With r²SCAN, we obtain for monoclinic Ba5Te3I4 (C2/m) a calculated energy gap of 2.23 eV. With HSE06, we obtain for rhombohedral Tl2NaO2F3 (R-3m) a calculated energy gap of 1.75 eV. With an optimally tuned hybrid with spin-orbit coupling, we obtain for defect chalcopyrite Al2CdTe4 a calculated energy gap of 2.74 eV. With r²SCAN, we obtain for Mn2Co4GaAl (P4/mmm) a calculated energy gap of 0.00 eV. Calculations on scheelite-type AgIO4 with HSE06 yield a calculated energy gap of 1.66 eV. When it is measured, the band gap is 1.69 eV (direct). With HSE06+D3, we obtain for γ-Ag3SI a calculated energy gap of 1.56 eV. When Ag3SI (β, Pm-3m) is measured, the optical gap is 1.11 eV (298 K, annealed, photoacoustic spectroscopy). Calculations on Mo2Cl3F3 (Cmcm) with r2SCAN+rVV10 yield a calculated energy gap of 2.02 eV. Calculations on α-ZnP2O6 with HSE06 yield a calculated energy gap of 7.08 eV. With r²SCAN, we obtain for Ag5Zn2Fe3O10 (C2/m) a calculated energy gap of 0.36 eV. With HSE06, we obtain for rhombohedral AgRb3Te2 (R-3c) a calculated energy gap of 2.71 eV. With r²SCAN, we obtain for monoclinic SiB3 (P2/m) a calculated energy gap of 1.58 eV. Experiment gives SiB3 (Imma) a band gap of 2.0 eV (diffuse reflectance). With GGA-PBE, we obtain for tetragonal Cu2WTa2Si2 (I4/mmm) a calculated energy gap of 0.00 eV. Calculations on hexagonal BaNaSb (P-62m) with HSE06 yield a calculated energy gap of 1.37 eV. Calculations on Cs2SbBrCl4 (Cm) with DD-RSH-CAM with spin-orbit coupling yield a calculated energy gap of 5.30 eV. With HSE06, we obtain for TlCoMn3O8 (Cm) a calculated energy gap of 1.56 eV. With DD-RSH-CAM with spin-orbit coupling, we obtain for Na2GeP2Se6 (C2/m) a calculated energy gap of 1.86 eV. With r²SCAN, we obtain for hexagonal PdYH3 (P-6m2) a calculated energy gap of 0.62 eV. Calculations on Cs2AlF5 (P4/mmm) with DD-r2SCANH with spin-orbit coupling yield a calculated energy gap of 11.38 eV. Calculations on ErMoO4 (P4/nmm) with HSE06 (remark: 4f levels left out) yield a calculated energy gap of 2.77 eV. With GW (G0W0@r2SCAN), we obtain for tetragonal CaLi2I4 (I-4) (start: r²SCAN) a calculated energy gap of 6.49 eV. Calculations on triclinic Re3Te4Cl (P-1) with HSE06 yield a calculated energy gap of 0.93 eV. With r²SCAN, we obtain for tetragonal Al3ZnBa2Si4 (P-4m2) (no spin) a calculated energy gap of 0.00 eV. With r2SCAN+U, we obtain for monoclinic VMnF4 (P2_1/c) a calculated energy gap of 2.18 eV. With GW (G0W0@r2SCAN), we obtain for monoclinic Mg(ClO4)2·4H2O (C2/m) a calculated energy gap of 9.78 eV.